According to HSE06, CaNbO4 (space group P21/c) has a calculated energy band gap of 4.2 eV.
At the r2SCAN level, γ-lithium beryllium silicate shows a calculated energy band gap of 6.6 eV.
According to GW (G0W0 from r2SCAN), Cd₂Zn₂TeSe₃ (space group C2, no. 5) (start: r²SCAN) has a calculated energy band gap of 2.0 eV.
According to r2SCAN, Cd₄MnTe₅ (space group I4̄, no. 82) has a calculated energy band gap of 1.5 eV. As measured, Cd4MnTe5 (alloy, F-43m) has a band gap of 1.72 eV (UV-visible-NIR absorption edge).
At the r2SCAN level, Nb₁₂InAl₃ (space group Pmmm, no. 47) shows a calculated energy band gap of 0.0 eV.
At the evGW0 level, Mg4CdTe5 (space group P3m1) shows a calculated energy band gap of 3.1 eV.
At the HSE06 level, La₂SeF₄ (space group R3̄m, no. 166) shows a calculated energy band gap of 4.3 eV.
At the r2SCAN level, AgPtPS₂ (space group Cmc2₁, no. 36) shows a calculated energy band gap of 0.4 eV.
According to HSE06, Ca₇Sn₃O₂ (space group Cmmm, no. 65) has a calculated energy band gap of 0.0 eV.
At the HSE06 level, BiAsSe3 (space group R3m) shows a calculated energy band gap of 0.6 eV.
At the HSE06 level, Cd(C₄H₃O₂N₂)Cl·H₂O (space group P2₁/c, no. 14) shows a calculated energy band gap of 5.0 eV.
According to HSE06, Ge₃SbTe₆ (space group P2₁/m, no. 11) has a calculated energy band gap of 0.0 eV.
According to r2SCAN, CaPd₇ (space group Fm3̄m, no. 225) has a calculated energy band gap of 0.0 eV.
According to HSE06, RbEr₂Cu₃Se₅ (space group Cmcm, no. 63) (remark: 4f levels left out) has a calculated energy band gap of 2.0 eV.
At the HSE06 level, Ca₂BiO₂(AsO₄) (space group Cmc2₁, no. 36) shows a calculated energy band gap of 4.5 eV.
At the r2SCANh level, Ag₁₂Al₁₂TeSe₁₂S₁₁ (space group P1, no. 1) shows a calculated energy band gap of 2.5 eV.
According to r2SCAN, Cr3Si-type Mo₃Pt has a calculated energy band gap of 0.0 eV. In experiments on it, the band gap is 0 eV (A15, a metal, no gap).
At the DD-r2SCANH with spin-orbit coupling level, pyrochlore bismuth platinate shows a calculated energy band gap of 1.7 eV.
According to HSEsol, MgZnSe₂ (space group Pmn2₁, no. 31) has a calculated energy band gap of 2.9 eV.
According to r2SCAN, MgRuO₄ (space group I4₁md, no. 109) has a calculated energy band gap of 0.0 eV.
At the HSE06 level, CdZrTeO₆ (space group P312, no. 149) shows a calculated energy band gap of 3.7 eV.
According to PBE0, Mg₈Sc₁₅TiO₃₂ (space group R3̄m, no. 166) has a calculated energy band gap of 3.1 eV.
According to DD-RSH-CAM with spin-orbit coupling, Sr₄PI₅ (space group C2/m, no. 12) has a calculated energy band gap of 3.7 eV.
At the HSE06 level, Zn24Ga24PO24N23 (space group Cm) shows a calculated energy band gap of 1.4 eV.